Computed values

crystal, space group, system, theory, result, expt.
Cu₂LuO₄, I4₁/a, "mercury dopant on a copper site (Hg_Cu), 1 of 8 replaced", DFT (PBEsol), lattice parameter a 5.629 Å; lattice constant c 9.512 Å; ⟨d⟩ from the doped site to its 4 NNs 2.225 Å; relative variation of the volume per atom 3.362 %, -
Cs6OTe2, P-3, -, r2SCAN meta-GGA, lattice parameter a 8.242 Å; lattice constant c 6.615 Å, -
GaIn₄PAs₄, Cm, "antimony dopant on an arsenic site (Sb_As) (site 4 of 4), 12.5% Sb-doped", r2SCAN meta-GGA, lattice parameter a 14.10 Å; unit-cell edge length b 4.257 Å; lattice constant c 10.45 Å; ⟨d⟩ from the doped site to its 4 NNs 2.738 Å; relative variation of the volume per atom 2.220 %, -
Sc2C3N6, R-3c, "Ti substituting for Sc, 1 in 8", r2SCAN meta-GGA, lattice parameter a 5.918 Å; lattice constant c 28.94 Å; relative variation of the volume per atom -1.425 %, -
Zn₂Mg₂CsAs₃, Pmmm, "lithium dopant on a zinc site (Li_Zn), 1 of 8 replaced", r2SCAN meta-GGA, lattice parameter a 4.240 Å; unit-cell edge length b 4.381 Å; lattice constant c 10.81 Å; ⟨d⟩ from the doped site to its 8 NNs 2.854 Å; relative variation of the volume per atom 0.250 %, -
AuY₂P₂O, C2/m, "chlorine dopant on an oxygen site (Cl_O), 1 of 6 replaced", r2SCAN meta-GGA, lattice parameter a 15.04 Å; unit-cell edge length b 4.162 Å; lattice constant c 9.582 Å; ⟨d⟩ from the doped site to its 4 NNs 2.642 Å; relative variation of the volume per atom 1.922 %, -
ScF3, Pm-3m, -, r2SCAN meta-GGA, lattice parameter a 4.041 Å; density ρ 2.565 g/cm³; mean distance to the closest neighbouring atom 2.021 Å; average nearest-neighbor distance around Sc (CN = 6) 2.021 Å, "a = 4.01 Å (cubic, A-site-vacant perovskite), density = 2.5 g/cm³"
Mg3Cd3S2Se4, Cm, -, r2SCAN meta-GGA, lattice parameter a 15.52 Å; unit-cell edge length b 4.224 Å; lattice constant c 9.995 Å, -
NiCo₃Fe₃, Fmm2, -, r2SCAN meta-GGA, lattice parameter a 3.512 Å; unit-cell edge length b 3.513 Å; lattice constant c 25.50 Å; density ρ 8.509 g/cm³; mean distance to the closest neighbouring atom 2.474 Å; average nearest-neighbor distance around Ni (CN = 12) 2.496 Å, -
Ge₃SiC, C2/m, "phosphorus dopant on a carbon site (P_C), 1 of 6 replaced", r2SCAN meta-GGA, lattice parameter a 12.07 Å; unit-cell edge length b 3.778 Å; lattice constant c 9.103 Å; mean dopant–nearest-neighbour distance 1.839 Å; relative variation of the volume per atom 2.955 %, -
Nb₄Ti, I4/m, -, r2SCAN meta-GGA, lattice parameter a 7.346 Å; lattice constant c 3.302 Å; density ρ 7.817 g/cm³; mean distance to the closest neighbouring atom 2.811 Å; average nearest-neighbor distance around Ti (CN = 14) 3.044 Å, -
CaOCl, C2/m, -, HSE06+D3, lattice parameter a 6.233 Å; unit-cell edge length b 4.368 Å; lattice constant c 8.788 Å; density ρ 2.547 g/cm³; mean distance to the closest neighbouring atom 2.194 Å; average O nearest-neighbor distance 1.475 Å, -
Cu₂LaSb₂S₂O₄, I4/mmm, -, r2SCAN+D3(BJ), lattice parameter a 3.812 Å; lattice constant c 23.75 Å, -
K₂Te₅, C2/m, "bromine dopant on a tellurium site (Br_Te) (4-fold site), 1 of 20 replaced", r2SCAN meta-GGA, lattice parameter a 11.47 Å; unit-cell edge length b 8.961 Å; lattice constant c 5.867 Å; ⟨d⟩ from the doped site to its 4 NNs 3.359 Å; relative variation of the volume per atom -0.076 %, -
SrRuO3, I4/mcm, "Lu substituting for Ru, 1 in 8", r2SCAN meta-GGA, lattice parameter a 5.561 Å; lattice constant c 8.035 Å; ⟨d⟩ from the doped site to its 6 NNs 2.111 Å; relative variation of the volume per atom 2.421 %, -
NbBr₂I₂, Immm, -, HSE06+D3, lattice parameter a 7.576 Å; unit-cell edge length b 8.665 Å; lattice constant c 10.27 Å, -
TaSe₂, Cm, -, r2SCAN+D3(BJ), lattice parameter a 5.972 Å; unit-cell edge length b 3.447 Å; lattice constant c 6.733 Å, -
Na₂H₆N₄C₄O₅F, Cm, middle pair, DFT (PBEsol), lattice parameter a 10.68 Å; unit-cell edge length b 12.94 Å; lattice constant c 7.437 Å; shortest F–F distance 3.356 Å, -
Pb3SSe2, P21/m, -, r2SCAN meta-GGA, lattice parameter a 7.482 Å; unit-cell edge length b 4.321 Å; lattice constant c 10.58 Å, -
hexagonal GeSb₄Te₇, P3̄m1, "silicon dopant on an antimony site (Si_Sb) (site 1 of 2), 1 of 16 replaced", r2SCAN+rVV10, lattice parameter a 4.241 Å; lattice constant c 24.01 Å; ⟨d⟩ from the doped site to its 6 NNs 2.967 Å; relative variation of the volume per atom -1.837 %, -
VMoC₂, P3̄m1, -, r2SCAN meta-GGA, lattice parameter a 2.906 Å; lattice constant c 5.415 Å; density ρ 7.165 g/cm³; mean distance to the closest neighbouring atom 2.136 Å; separation of the closest pair of atoms 2.115 Å, -
Al₂Co₃Mo, P4/mmm, "indium dopant on an aluminum site (In_Al), 25% In-doped", r2SCAN meta-GGA, lattice parameter a 2.763 Å; lattice constant c 9.662 Å; ⟨d⟩ from the doped site to its 8 NNs 2.561 Å; relative variation of the volume per atom 5.109 %, -
Pd₂S₃, Pmmn, -, r2SCAN+D3(BJ), lattice parameter a 5.709 Å; unit-cell edge length b 5.793 Å; lattice constant c 6.369 Å, -
HgCd₄SeTe₄, P1, -, r2SCAN meta-GGA, lattice parameter a 4.582 Å; unit-cell edge length b 6.461 Å; lattice constant c 12.12 Å, -
TiNi2Sn, Fm-3m, -, r2SCAN meta-GGA, lattice parameter a 6.067 Å; density ρ 8.447 g/cm³; mean distance to the closest neighbouring atom 2.627 Å; separation of the closest pair of atoms 2.627 Å, "a = 6.09 Å, density = 8.35 g/cm³ (AlCu2Mn type, powder, X-ray density)"
Ga₆Rh₄Y, P6̄m2, "iron dopant on a rhodium site (Fe_Rh) (10-fold site), 1 of 12 replaced", r2SCAN meta-GGA, lattice parameter a 7.296 Å; lattice constant c 3.809 Å; ⟨d⟩ from the doped site to its 10 NNs 2.670 Å; relative variation of the volume per atom -0.775 %, -
A15 AuTa₃, -, "arsenic dopant on a gold site (As_Au), 1 of 8 replaced", r2SCAN meta-GGA, lattice parameter a 5.207 Å; ⟨d⟩ from the doped site to its 12 NNs 2.838 Å; relative variation of the volume per atom -0.512 %, -
Pt₄Zr₃Si₄, C2/m, "gallium dopant on a silicon site (Ga_Si) (next to 6 Pt and 3 Zr), 1 of 12 replaced", r2SCAN meta-GGA, lattice parameter a 7.920 Å; unit-cell edge length b 13.07 Å; lattice constant c 4.027 Å; ⟨d⟩ from the doped site to its 9 NNs 2.682 Å; relative variation of the volume per atom 0.474 %, -
Ruddlesden-Popper Sr2TiO4, I4/mmm, "Er substituting for Sr, 1 in 10", DFT (PBEsol), lattice parameter a 3.869 Å; lattice constant c 12.40 Å; ⟨d⟩ from the doped site to its 9 NNs 2.564 Å; relative variation of the volume per atom -0.858 %, -
LaCrO3, R-3c, "Pb substituting for La, 1 in 8", r2SCAN meta-GGA, lattice parameter a 5.520 Å; lattice constant c 13.30 Å; ⟨d⟩ from the doped site to its 9 NNs 2.727 Å; relative variation of the volume per atom -0.391 %, -
Bi2Te3-type In₂Te₃, -, "tantalum dopant on an indium site (Ta_In), 1 of 14 replaced", r2SCAN+rVV10, lattice parameter a 4.247 Å; lattice constant c 30.10 Å; ⟨d⟩ from the doped site to its 6 NNs 2.825 Å; relative variation of the volume per atom 1.695 %, -
Sn₂IrZr₆, P6̄2m, "bismuth dopant on a tin site (Bi_Sn), 1 of 6 replaced", r2SCAN meta-GGA, lattice parameter a 8.005 Å; lattice constant c 3.587 Å; ⟨d⟩ from the doped site to its 9 NNs 3.062 Å; relative variation of the volume per atom 0.464 %, -